DFT results

At the PBE+D3(BJ) level, monoclinic MgSn5O6 (Cm) shows a cell length a of 10.83 Å, a lattice parameter b of 5.431 Å, a c-axis lattice parameter of 7.182 Å, a theoretical density of 5.713 g/cm³, an average nearest-neighbor distance ⟨dNN⟩ of 2.129 Å and an angle between the a and c axes of the conventional cell of 100.9 deg.

According to PBEsol, hexagonal TaN (P6_3/mmc) has a cell length a of 2.945 Å, a c-axis lattice parameter of 5.573 Å, a theoretical density of 15.47 g/cm³, an average nearest-neighbor distance ⟨dNN⟩ of 2.198 Å and a minimum distance between any two atoms of 2.198 Å. In the lab, TaN (P63/mmc) shows a = 3.048, c = 4.918 Å (diffraction). In the lab, TaN (hexagonal, P-62m) shows a density of 14.1 g/cm³ (directly measured, not X-ray density).

At the PBE level, a substitutional antimony impurity at the germanium site in rhombohedral ordered Ge0.25Si0.75 (R-3) (site fraction 1/8) shows a cell length a of 9.640 Å, a c-axis lattice parameter of 5.840 Å, an average distance from the impurity site to the 4 nearest atoms of 2.654 Å and a relative change in mean atomic volume of 1.504 %.

At the PBE level, tetragonal Ca4ZnO5 (I4/m) shows a cell length a of 7.476 Å and a c-axis lattice parameter of 4.785 Å.